Calculated properties

Compound; Space group; Case; Method; Remark; Result; measured
Mo5N8W3; Pmm2, no. 25; Pmm2 ordered phase, 31% dissimilar pairs; DFT-r2SCAN; -; formation energy -0.46 eV per atom; -
ScTiAl2O6; P-3m1; -; DFT-PBE; doubtful: it includes the strain energy of another functional's geometry; formation energy -3.04 eV per atom; -
β-InSe; -; -; PBE+D3(BJ); -; theoretical direct band gap 0.357 eV; band gap 1.34 eV (as the energy of the lowest free exciton, at 17 K, by optical absorption, on a single crystal)
HfO6Sr2Ti; Pmm2, no. 25; -3% (100) biaxial strain; PET-OMat-S (machine-learned potential); -; cell volume per atom 12.8 A^3/atom; -